Computed values

We ran PBEsol on NbO6RuSr2 (space group No. 87) and found that its magnetic moment is 0.10 μB per atom.
When LiCuCl2 (space group R-3m) (at 9 GPa) is calculated with HSE06, the calculated band gap is 4.62 eV.
When ZnReS4 (space group P2/m) (at 3 GPa) is calculated with PBEsol, the volume is 16.1 Å³ per atom.
When C2Ge2Hf3Sn (space group No. 156) is calculated with PBE, the formation energy is -0.05 eV per atom.
We ran PBEsol on BaS2 (space group C2/c) and found that its shortest distance from Ba to its first shell of neighbours is 3.106 Å and its longest distance from Ba to its first shell of neighbours is 3.213 Å.
We ran LDA on layered Li2MnO3 (space group C2/m) (+1.5% biaxial strain in the (001) plane) and found that its lattice constant a is 4.905 Å, its lattice constant b is 8.481 Å, its lattice constant c is 4.886 Å, its density is 4.060 g/cm³, its mean distance to the nearest neighbour is 1.923 Å and its shortest distance from O to its first shell of neighbours is 1.879 Å. As measured, Li2MnO3 (C2/m) has a = 4.937, b = 8.532, c = 5.03 Å (diffraction, on the paper's own axes). As measured, unstrained Li2MnO3 (monoclinic, C2/m) has a density of 3.9 g/cm³.
When BiNi2O6Sb (space group No. 146) is calculated with r2SCAN, the magnetic moment is 0.00 μB per atom.
When AsCd3Sb (space group No. 67) is calculated with PBEsol, the volume is 27.4 Å³ per atom.
When a sheet of PbSnNF is calculated with PBEsol (remark: doubtful), the ionization energy is 5.07 eV.
We ran r2SCAN on Ba3O9TaTi2 (space group No. 123) (ε_biax = -1% in the (001) plane) and found that its lattice constant a is 3.994 Å, its lattice constant c is 12.25 Å, its density is 7.074 g/cm³, its mean distance to the nearest neighbour is 2.149 Å, its shortest distance from Ta to its first shell of neighbours is 1.997 Å and its longest distance from Ta to its first shell of neighbours is 1.999 Å.
When Ge3N8Si3 (space group No. 174) is calculated with HSEsol, the calculated smallest direct gap is 4.617 eV.
When AsClLi2 (space group No. 187) (at 8 GPa) is calculated with PBEsol, the volume is 15.1 Å³ per atom.
We ran PET-MAD-S 1.6+D3(BJ) (machine-learned potential) on CsCuNa2S2 (space group No. 99) and found that its volume is 27.4 Å³ per atom.
We ran PBE+U on C3Eu3Fe (space group No. 176) and found that its volume is 19.8 Å³ per atom.
When CdSe2Zn (space group No. 156) is calculated with PBEsol, the density is 5.522 g/cm³, the mean distance to the nearest neighbour is 2.493 Å, the lattice constant a is 4.129 Å, the lattice constant c is 6.839 Å and the mean distance from the Cd site to its 4 nearest neighbours is 2.606 Å.
We ran PET-OMat-S (machine-learned potential) on zinc-blende gallium(III) nitride (space group No. 216) (at 10 GPa) and found that its volume is 11.1 Å³ per atom. In the lab, GaN (P63mc) at ambient pressure shows a volume of 11.52 Å³/atom (diffraction).
We ran MACE-MPA-0 (machine-learned potential) on HfN2Zr (space group No. 123) (remark: without LO-TO splitting) and found that its highest zone-center phonon is 455 cm⁻¹.
We ran PBEsol on MoO6Re (space group No. 99) (in the unit cell of WMoO6) and found that its bulk modulus is 125 GPa.
We ran PBE on AlGa3O8Zn2 (space group No. 166) (ε_biax = -0.75% in the (0001) plane) and found that its electron effective mass is 0.27 electron masses.
We ran LDA on B1 yttrium monoantimonide and found that its volume is 27.7 Å³ per atom. In experiments on it, the volume is 29.28 Å³/atom (diffraction).
We ran PBE on a nanosheet of P2S6TiV (+1.6% in-plane biaxial strain) (remark: doubtful) and found that its density of states within about 0.2 eV of the Fermi level is 0.259 states/eV per atom, its spin polarisation near the Fermi level is -99.57 % and its largest spin moment on one atom is 1.834 μB.
We ran r2SCAN on NbO5V (space group No. 31) and found that its calculated smallest direct gap is 2.279 eV.
We ran GW (G₀W₀@PBE) on hafnium titanate (HfTiO4) (space group No. 115) (in the unit cell of HfSnO4) and found that its calculated band gap is 3.55 eV. In the lab, HfTiO4 (orthorhombic, Pbcn) shows an optical gap of 3.42 eV (film, as deposited, indirect allowed transition, XPS Hf:Ti 0.48:0.52, optical absorption).
We ran LDA on CdSnSi2O7 (space group C2) (remark: doubtful: it includes the strain energy of another functional's geometry) and found that its formation energy is -2.42 eV per atom.